crystal	symmetry	case	theory	remark	result	measured
RbNiH	Cmcm	-	HSE	-	bulk modulus 17 GPa	-
2H-MoTe2	P63/mmc	+3.6% shear strain between [11-20] and [0001]	r²SCAN+rVV10	-	energy relative to the unstrained cell 1.857 meV/atom; shear stress 0.624 GPa	-
ScSr2O4	I4/mmm	-	HSE	-	calculated band gap 0.00 eV	-
ThCs2Br5I	I4mm	+1.6% [100] uniaxial strain, lateral dimensions fixed	PBE0	without LO-TO splitting	highest zone-center phonon 186 cm⁻¹	-
Bi3Al3CdZn2Te3	Cm	-	PET-MAD-S 1.6+D3(BJ) (machine-learned potential)	-	volume 31.0 Å³ per atom	-
Al3Ga2InSb6	Pmm2	-	r²SCAN	-	volume 30.1 Å³ per atom	-
CuCNTe	R3m	-	WC	-	hole mass (harmonic mean over directions) 0.351 m_e	-
C15 Pt2Nd	-	-	MACE-MPA-0 (machine-learned potential)	-	formation energy -1.06 eV per atom	formation enthalpy -293.8 kJ/mol (powder, direct synthesis calorimetry)
FeCo3B2	Fmm2	-	HSEsol	doubtful: the cell and its end members may not have kept one structure	energy of mixing from Fe2B and Co2B in the I4/mcm structure -58.76 meV/atom	-
Ag3ZnPt4La2	C222	(100) biaxial strain, ε = -1%	GGA-PBEsol	without LO-TO splitting	highest zone-center phonon 200 cm⁻¹	-
Al5P2AsSb2	I-4m2	-	HSE	-	calculated smallest direct gap 1.429 eV	-
WP2	C2/m	-	HSE	-	density of states within about 0.2 eV of the Fermi level 0.167 states/eV per atom	-
PbGa2CdAs4	I-42m	-	MACE-MPA-0 (machine-learned potential)	-	formation energy -0.14 eV per atom	-
InSc2N3	P-3m1	-	G0W0+BSE	-	refractive index at 589 nm with excitons 3.122	-
In8PdNi3	Pm-3m	-	MACE-MPA-0 (machine-learned potential)	-	lowest optical phonon at the zone centre (negative if imaginary) 65.38 cm⁻¹	-
Cu3Au-type Mn3Ge	-	-1.2% uniaxial strain parallel to [001]	HSE	doubtful; without LO-TO splitting	highest zone-center phonon 228 cm⁻¹	-